{"formula": "AlGa2YN4", "sg": "Pm, no. 6", "xc": "rMS-RPBEl", "volume [Å³/atom]": 12.9}
{"formula": "copper molybdate-III", "sg": "P-1, no. 2", "case": "(010) plane strained biaxially by -4.5%", "xc": "DFT (PBEsol)", "remark": "not the ground state; doubtful", "volume [Å³/atom]": 10.4, "measured": "unstrained CuMoO4 (P-1): volume 11.13 Å³/atom (diffraction)"}
{"formula": "Co2LaGeSi", "sg": "I4mm, no. 107", "xc": "PET-OMat-S (machine-learned potential)", "volume [Å³/atom]": 16.7}
{"formula": "ordered Sn0.5Ge0.5N", "sg": "I-42d, no. 122", "xc": "BEEF-vdW", "volume [Å³/atom]": 15.0}